First-principles data

compound & space group & case & functional & remark & result & experiment \\
\hline
Ta2NbC3 & P-3m1 & Sn substituting for Nb, 1 in 4 & r2SCAN+SOC & doubtful: it includes the strain energy of another functional's geometry & substitution energy E_sub 5.80 eV & - \\
marcasite-type FeSe2 & Pnnm, No. 58 & - & r2SCAN+rVV10 & doubtful: it includes the strain energy of another functional's geometry & E_f -0.34 eV atom⁻¹ & formation enthalpy -109 kJ/mol, or -0.376 eV per atom (give or take 0.052, at 298 K) \\
TaWMo & Fmm2 & (010) surface, 9.2 Å film & PBE & - & surface energy per unit area 2.81 J m-2 & - \\
NiAg3 & - & (111) film, about 9 Å thick, with Cu for the outermost Ag & LDA (VWN) & doubtful & mean density of states in a window of roughly ±0.2 eV centred on E_F 0.575 states/eV per atom & - \\